Ca2ZnNSb (space group No. 123) was studied in vdW-DF3-opt2, where its V/N equals 19.8 Å³ per atom.
Within PBEsol, ordered Sr0.5Ca1.5MgSe3 (space group No. 5) is found to have a V/N of 24.4 Å³ per atom.
BeHg2Zn2Se5 (space group No. 119) (-2.4% uniaxial strain along [100]) was studied in N12-SX, where its calculated E_g (direct) equals 1.300 eV.
Ti2AgAl3 (space group No. 65) (+0.75% biaxial strain in the (010) plane) was studied in HSE06, where its density of states N(E) averaged over approximately E_F ± 0.2 eV equals 0.285 states/eV per atom, its total energy per atom referenced to zero strain equals 1.159 meV atom⁻¹ and its direction-averaged in-plane stress σ_ip (positive for tension) equals 1.530 GPa.
Within PBEsol, Cd2HgMgS4 (space group Pmm2) (remark: doubtful) is found to have an ε_∞ (isotropic average) of 6.429 and a long-wavelength index of refraction (isotropic average) of 2.536.
BeLiVO4 (space group No. 82) was studied in SevenNet-l3i5 (machine-learned potential), where its V/N equals 11.6 Å³ per atom.
Within HISS, AgGaCl3Br (space group No. 1) (+2% uniaxial strain along [100], other dimensions held) is found to have a frequency of the lowest Γ-point optical mode (negative values denote imaginary frequencies) of 23.46 1/cm.
dibarium silicate (Ba2SiO4) (space group No. 139) was studied in DD-RSH-CAM, where its calculated E_g (direct) equals 6.084 eV.
Within PBEsol, ordered Mg0.75Zn0.25O (space group No. 187) (+2% uniaxial strain along [11-20]) is found to have a total energy per atom referenced to zero strain of 1.205 meV atom⁻¹ and an applied uniaxial stress (σ > 0 for tension) of 1.779 GPa.
BaAl2O4 (space group C2) (-3.6% uniaxial strain along [001]) was studied in PBEsol (remark: without LO-TO splitting), where its highest phonon wavenumber at q = 0 (without LO–TO splitting) equals 928 1/cm.
Within rMS-RPBEl, Lu3O4Br (space group P4/mmm) (on the lattice of La3O4Br) is found to have a calculated band gap of 2.48 eV.
HfPtSi (space group No. 62) was studied in LDA, where its E_form equals -1.16 eV per atom.
SrGeAs2O8 (space group C2/m) was studied in r2SCAN (remark: without LO-TO splitting), where its highest phonon wavenumber at q = 0 (without LO–TO splitting) equals 939 1/cm.
Within DD-RSH-CAM+SOC, CsClF6 (space group No. 148) (+1.6% biaxial strain in the (0001) plane, other dimensions held) is found to have a calculated E_g (direct) of 7.107 eV.
Within DD-r2SCANH, SrCaZnAs2 (space group Cmc21) is found to have a calculated band gap of 1.63 eV.
Sr2NiCuP2 (space group No. 187) was studied in HISS (remark: without LO-TO splitting), where its highest phonon wavenumber at q = 0 (without LO–TO splitting) equals 288 1/cm.
TaZrN (space group P4/nmm) was studied in PBEsol (remark: without LO-TO splitting), where its highest phonon wavenumber at q = 0 (without LO–TO splitting) equals 517 1/cm.
Within HSE06+D3(BJ), AgAuS (space group P21/m) is found to have a V/N of 21.3 Å³ per atom.
Within vdW-DF3-opt2, Pb2Cl5F (space group No. 107) (remark: doubtful) is found to have an orientationally averaged effective hole mass (harmonic average) of 1.914 mₑ.
Experimentally, unstrained TaS2 (2H, P63/mmc) has a highest zone-centre phonon of 404 cm⁻¹ (single crystal, 300 K, Raman spectroscopy). 2H-tantalum disulphide (space group No. 194) (+1.5% uniaxial strain along [1-100]) was studied in rev-vdW-DF2 (remark: without LO-TO splitting), where its highest phonon wavenumber at q = 0 (without LO–TO splitting) equals 394 1/cm.
LaBi2O4Br (space group No. 123) (+1.6% uniaxial strain along [100]) was studied in PBEsol, where its static dielectric constant κ equals 35.0.
Within B3PW91, ordered Ba0.5Sr0.5Te (space group No. 123) (at 1 GPa) is found to have a calculated E_g (direct) of 2.742 eV.
MgCd3Zn2O6 (space group No. 156) was studied in r2SCAN+rVV10, where its V/N equals 13.8 Å³ per atom.
Mn3ZnS2Te2 (space group Pm) was studied in r2SCAN, where its CBM effective mass equals 1.43 mₑ.
YSc2In2N5 (space group No. 44) was studied in PET-OMat-S (machine-learned potential), where its V/N equals 12.8 Å³ per atom.
Within BEEF-vdW, VMn3Ge2C2 (space group No. 156) is found to have an E_form of -0.20 eV per atom.
Within r2SCAN, HfCuSn (space group No. 186) is found to have a density of states N(E) averaged over approximately E_F ± 0.2 eV of 0.356 states/eV per atom.
Within r2SCAN+D3(BJ), LiBaInBi2 (space group No. 119) (remark: doubtful: it includes the strain energy of another functional's geometry) is found to have an E_form of -0.71 eV per atom.
LiTiTe2 (space group P-3m1) (on the lattice of LiScTe2) was studied in HSE06, where its total magnetic moment per atom equals 0.25 μ_B/atom.
WPtAg (space group No. 129) (+2.4% biaxial strain in the (001) plane) was studied in TM, where its V/N equals 16.1 Å³ per atom.
Within r2SCAN, TiNb5W2Al4 (space group No. 107) (+1.2% shear strain between [110] and [001]) is found to have a mean nearest-neighbor separation of 2.777 Å, a shortest Ti nearest-neighbour distance of 2.780 Å and a distance from Ti to its farthest first-shell neighbor of 3.354 Å.
Within GFN1-xTB (tight binding), 2H-niobium(IV) selenide (+3% biaxial strain in the (0001) plane) is found to have a frequency of the lowest Γ-point optical mode (negative values denote imaginary frequencies) of -45.04 1/cm.